According to hybrid DFT (HSE06), Ba₅BiPO₂ in Cm, #8 has an avg. NN distance at the P site (8 neighbors) of 3.445 Å.
At the SevenNet-l3i5 (machine-learned potential) level, Au4Ag in I4/m shows a V/N of 18.1 A^3/atom.
Measurements on unstrained Sr2CuO3 (Immm) find a volume of 14.54 Å³/atom (diffraction). At the BEEF-vdW level, distrontium cuprate (Sr₂CuO₃) in Immm, #71 (+1.5% biaxial strain in the (100) plane) shows a V/N of 15.5 A^3/atom.
At the DFT-LDA level, LaOs2Hg2C in P4/mmm shows a single-crystal elastic constant C33 of 227.2 GPa, a single-crystal elastic constant C44 of 75.16 GPa, a Poisson's ratio (Voigt–Reuss–Hill average) of 0.297, a longitudinal wave speed cL in a polycrystal of 4.542 km/s, a transverse acoustic velocity vT in polycrystalline form of 2.442 km/s and a Debye temperature ΘD from the average sound velocity of 312.4 K.
At the DFT (PBEsol) level, Sr₃Al₃Si₂SbO₁₄ in P321, #150 shows a V/N of 12.7 A^3/atom.
At the MS1 level, Sb4SSe5 in C2/m (-2.4% biaxial strain in the (001) plane) shows a DOS near EF (about ±0.2 eV) of 0.181 states/eV per atom.
According to PBEsol+DMFT, PtNiF₂ in R-3m, #166 (+3.6% biaxial strain in the (0001) plane) has a largest long-lived d-shell local moment in the paramagnetic state of 1.929 μ_B and a largest instantaneous d-electron local moment of 1.947 μ_B.
At the PET-OMAD-S (machine-learned potential) level, Zr6SiP2 in P-62m shows a V/N of 18.5 A^3/atom.